Q: What does r2SCAN+rVV10 give for ZrAg2In4 (No. 123)?
A: The volume is 22 Å^3/atom.

Q: What does rigid-ion Morse (force field) give for CaZnO2 (P3121)?
A: The volume is 14 Å^3/atom.

Q: What does GGA-PBEsol give for L12-ordered AgCu3?
A: The volume is 13 Å^3/atom.

Q: What does rev-vdW-DF2 give for YPd (No. 63)?
A: The volume is 22 Å^3/atom.

Task: estimate the r2SCAN meta-GGA result for SrZn3 (No. 166).
Answer: volume 23 Å^3/atom

Q: What does HSE06 hybrid DFT give for PbSe (No. 11) (at a pressure of 1.5 GPa)?
A: The volume is 32 Å^3/atom.
In experiments on PbSe (Fm-3m) at ambient pressure, the volume is 28.67 Å³/atom (298 K, diffraction).

Task: estimate the r2SCAN meta-GGA result for Mg2Pd3Sb (P-3m1).
Answer: volume 17 Å^3/atom

Q: What does DFT-LDA give for BiGaO3 (No. 8) (at a pressure of 9 GPa) (remark: doubtful)?
A: The volume is 12 Å^3/atom.

Task: estimate the GGA-PBEsol result for Au7Rh (Fm-3m).
Answer: volume 17 Å^3/atom

Q: What does SCAN give for Hf2C (P42/mnm)?
A: The volume is 16 Å^3/atom.

Q: What does HSE06 hybrid DFT give for Mg4IrCu (No. 97) (at a pressure of 7.5 GPa)?
A: The volume is 17 Å^3/atom.

Q: What does SevenNet-l3i5 (machine-learned potential) give for Y2CN2O2 (No. 164)?
A: The volume is 14 Å^3/atom.